Computed values

Formula; Space group; System; Theory; Remark; Result; lab value
BiScO4; Cmmm; -; HSE06; -; magnetic moment per atom 0.00 Bohr magnetons per atom; -
Bi11In20SbSe48; F222; -; HSEsol; -; magnetic moment per atom 0.00 Bohr magnetons per atom; -
Fe2Co13; P-1; neutral Co vacancy; r2SCAN; -; total magnetic moment difference (cell with one vacancy minus perfect cell) -1.49 μB; -
Co₁₀Ge₃O₁₆; R3̄m; -; r2SCAN+U; -; "shear modulus μ 79 GPa; E 206 GPa"; -
HfZrC2; P4/mmm; -; r2SCAN; -; cell volume per atom 12.8 Å³/atom; -
Hf₄ZnGa₁₁ (101) surface; P4mm; -; r2SCAN; -; surface energy per unit area 1.41 J/m²; -
3R-NbSe₂; R3m; -; r2SCAN+rVV10; -; cell volume per atom 22.6 Å³/atom; volume = 21.62 Å³/atom (diffraction)
Zr3Se3S; Cm; -; r2SCAN+rVV10; -; "⟨γ⟩_Wulff 0.74 J/m²; Wulff area fraction of the main facet family 44 %; Wulff shape flatness 1.496; elongation of the Wulff shape 1.17; equilibrium morphology sphericity 0.84; 5 nm particle formation energy -1.451 eV/atom"; -
C40 TiSi2; P6222; -; PBEsol; -; incompressibility 155 GPa; TiSi2 (Fddd): bulk modulus = 148.9 GPa (single crystal, Hill average of Nakamura's measured elastic constants)
Er6CoTe2; Amm2; (010) surface, no spin; PBEsol; -; electron work function 3.14 eV; -
monoclinic Li₂ZrO₃; -; -; PBE0; -; magnetic moment per atom 0.00 Bohr magnetons per atom; -
Pt₃Ru(SO₄)₄; P1̄; -; r2SCAN; the magnetic order is undecided; magnetic moment per atom 0.08 Bohr magnetons per atom; -
CIPS (CuInP₂S₆); -; -; HSE06; -; computed band gap Eg 2.61 eV; -
Y₂ZrO₅; Pnma; -; r2SCAN; -; cell volume per atom 14.2 Å³/atom; -
MgPt₅Sb; P4/mmm; -; r2SCAN; -; incompressibility 189 GPa; -
DyBiTe₃; R3m; neutral missing Te atom; r2SCAN+rVV10; 4f moments left out; total magnetic moment difference (cell with one vacancy minus perfect cell) 0.00 μB; -
CaBi₄O₉; P2/c; -; r2SCAN; -; cell volume per atom 14.7 Å³/atom; -
Y₃Pt₅Cu₂ (100) surface; P4/mbm; -; r2SCAN; -; electron work function 3.67 eV; -
AgSn₄; Ccce; -; r2SCAN; -; "surface energy γ of the lowest-energy face in its most stable termination 0.43 J/m²; work function of the most stable termination of the lowest-energy surface 4.09 eV"; -
MgTa₂N₄; Cmcm; B interstitial defect; r2SCAN; -; "partial atomic volume of a single added B atom -0.4 Å^3; net cell magnetic moment change ΔM for one added B atom 0.00 μB"; -
Ba24CrZr5O36; P-1; -; r2SCAN; the magnetic order is undecided; magnetic moment per atom 0.03 Bohr magnetons per atom; -
CsSb₄O₆I; P6/mmm; -; r2SCAN+rVV10; -; E_form -1.47 eV/atom; -
Ni₅B₂ (100) surface; C2/c; spin polarization neglected; r2SCAN; -; electron work function 4.14 eV; -
ordered Ba₀.₅Sr₀.₅O; R3̄m; -; r2SCAN+rVV10; -; computed band gap Eg 2.96 eV; -
1T-ZrTe2; P-3m1; -; r2SCAN+rVV10; -; "elongation of the Wulff shape 1; Wulff shape flatness 3.22; Wulff area fraction of the main facet family 54 %; ⟨γ⟩_Wulff 0.36 J/m²; 5 nm particle formation energy -0.947 eV/atom; equilibrium morphology sphericity 0.75"; -
Ti₃NbAs₂; I4mm; -; r2SCAN; -; E_form -0.83 eV/atom; -
MgZn4Te5; P3m1; interstitial Co; r2SCAN+rVV10; with one Zn atom pushed out of its site; partial atomic volume of a single added Co atom -2.2 Å^3; -
Hf₄S; P2/c; -; r2SCAN; -; "density 11.75 g/cm³; signed distance to the hull of all other phases (positive above) 79 meV/atom; E_coh 6.36 eV/atom; N(EF) 0.52 per eV per atom"; -
NaHf2N3; Cmcm; -; HSE06; -; computed band gap Eg 1.62 eV; -
HfRh₃Ge₂ (112̄0) surface; P6₃/mmc; -; r2SCAN; -; electron work function 4.74 eV; -
Mn7As10O18Br8; P-1; -; r2SCAN+U+rVV10; -; incompressibility 26 GPa; -
Cd₂SiO₄; Pnma; -; HSE06; -; computed band gap Eg 3.42 eV; -